DFT results

crystal	space group	system	method	remark	result	experimental value
15R-SiC	-	-0.8% uniaxial strain along [11-20]	HSE06 hybrid DFT	-	calculated Eg (direct) 4.243 eV; strain energy Es 1.038 meV atom⁻¹; σ_uniaxial (tensile > 0) -4.063 GPa	unstrained SiC (cubic, F-43m): smallest direct gap = 6.0 eV (300 K)
Cd5SSeTe3	R3m	-	HSE06 hybrid DFT	-	lowest zone-center optical phonon frequency (negative if imaginary) 22.67 cm^-1	-
In2Bi2S5	P-3m1	on the lattice of In2Bi2Se5	HSEsol	-	calculated energy band gap 0.00 eV	-
rhombohedral AlV3O6	R3	-	r2SCAN meta-GGA	not the ground state	electronic density of states near the Fermi level (within about 0.2 eV) 0.364 states/eV per atom; spin polarisation near the Fermi level 100 %; largest on-site spin moment 1.670 μB	-
orthorhombic Cd3ZnTe3S	Pmm2	-2% uniaxial strain along [001]	Stillinger-Weber (force field)	-	lowest zone-center optical phonon frequency (negative if imaginary) 57.75 cm^-1	-
Ti2Co	I4/mmm	at 4 GPa	DFT (PBEsol)	-	lowest zone-center optical phonon frequency (negative if imaginary) 197.2 cm^-1	-
Li2AgSbS4	I-42m	-	HSE06 hybrid DFT	-	me* 0.33 mₑ	-
hexagonal PbTe	P6_3/mmc	+2.4% biaxial strain in the (11-20) plane, other dimensions held	TM	-	calculated energy band gap 0.26 eV	unstrained PbTe (Fm-3m): band gap = 0.31 eV (direct)
cubic IrBiS	P2_13	-	DFT (PBEsol)	-	frequency of the highest optical mode at Γ in the computed cell 329.8 cm^-1	-
tetragonal FeGa2S4	P-42m	on the lattice of FeGa2Se4	r2SCAN meta-GGA	-	largest on-site spin moment 3.476 μB	-
orthorhombic Pb3ZnS4	Amm2	-	DFT (PBEsol)	doubtful	average high-frequency dielectric constant 14.77; directionally averaged long-wavelength refractive index 3.843	-
CsNaLi2Se2	P4mm	-	HSE06 hybrid DFT	-	calculated Eg (direct) 2.911 eV	-
rhombohedral Ca4N2HCl	R-3m	-	HSE06 hybrid DFT	-	formation energy from the elements -1.20 eV atom⁻¹	-
orthorhombic Cs3RbAuBr3	Amm2	-	r2SCAN meta-GGA	-	atomic volume 47.1 Å^3/atom	-
tetragonal Hf5Pd3	P4/mmm	-	r2SCAN-L	-	atomic volume 19.2 Å^3/atom	-
tetragonal Ti3NbW2Al2	I4mm	-	optB88-vdW	doubtful: it includes the strain energy of another functional's geometry	mixing energy relative to Ti2WAl and Nb2WAl in the P4/mmm structure -16.25 meV atom⁻¹	-
monoclinic LaLuNb2O8	Cm	-1% biaxial strain in the (001) plane	DFT (PBEsol)	-	lowest zone-center optical phonon frequency (negative if imaginary) 65.97 cm^-1; average high-frequency dielectric constant 5.331; directionally averaged long-wavelength refractive index 2.309	-
trigonal ZrMn2S6	P-3m1	-	rVV10	-	bulk modulus 39 GPa	-
BaIn2H2	P-3m1	-	DFT (PBEsol)	-	lowest zone-center optical phonon frequency (negative if imaginary) 83.36 cm^-1	-
monoclinic CdAl4O7	C2/c	-	r2SCAN meta-GGA	-	ρ_calc 3.780 g/cm^3; nearest-neighbor distance averaged over all atoms 1.791 Å; lattice constant a 12.63 Å; b-axis lattice constant 8.854 Å; cell length c 5.416 Å; conventional unit cell angle β 105.4 degrees	-
MgZn3STe2Se	Pmm2	-	r2SCAN meta-GGA	-	ρ_calc 4.736 g/cm^3; nearest-neighbor distance averaged over all atoms 2.488 Å; lattice constant a 4.189 Å; b-axis lattice constant 8.365 Å; cell length c 5.870 Å; mean interatomic distance between selenium and its 4 nearest neighbouring atoms 2.540 Å	-
tetragonal RbMg4Sb3	P4/mmm	at 8 GPa	vdW-DF2	-	atomic volume 26.7 Å^3/atom	-
orthorhombic MgCdB4	Pmmm	-	r2SCAN meta-GGA	-	ρ_calc 4.834 g/cm^3; nearest-neighbor distance averaged over all atoms 2.034 Å; mean interatomic distance between magnesium and its 12 nearest neighbouring atoms 2.570 Å; mean interatomic distance between cadmium and its 12 nearest neighbouring atoms 2.578 Å	-
rhombohedral NiB4	R-3m	-	DFT (PBEsol)	-	atomic volume 7.2 Å^3/atom	-
tetragonal MgLiCuSnS4	I-4	-	DFT (PBEsol)	doubtful	static εr 9.2	-
SrSnSeO6	P312	-	PBE0-1/3	-	calculated Eg (direct) 6.225 eV; Hill-averaged shear modulus GH 54.05 GPa; Hill Young's modulus EH 139.6 GPa; C11 260.0 GPa; C12 123.0 GPa; C13 53.51 GPa	-
cubic HfTiV4	F-43m	-	r2SCAN meta-GGA	without LO-TO splitting	maximum zone-center phonon frequency (no LO-TO splitting) 274 cm^-1	-
orthorhombic InGa2AlPN3	Pmm2	-	HSE06 hybrid DFT	-	calculated energy band gap 0.27 eV	-
SrGa2Se2Te2	Cccm	on the lattice of BaGa2Se2Te2	r2SCAN meta-GGA	-	nearest-neighbor distance averaged over all atoms 2.647 Å; mean bond length between the Sr site and its 8 nearest neighbours 3.510 Å	-
hexagonal Co2Mn3O8	P6_3mc	-	BEEF-vdW	not the ground state	calculated energy band gap 0.00 eV	-
tetragonal Ni2SnIn	P4/mmm	-	r2SCAN meta-GGA	without LO-TO splitting	maximum zone-center phonon frequency (no LO-TO splitting) 194 cm^-1	-
cubic SrY2O4	Fd-3m	-	r2SCAN meta-GGA	-	calculated energy band gap 4.34 eV	SrY2O4 (Pnma): band gap = 6.1 eV (vacuum-ultraviolet reflectance)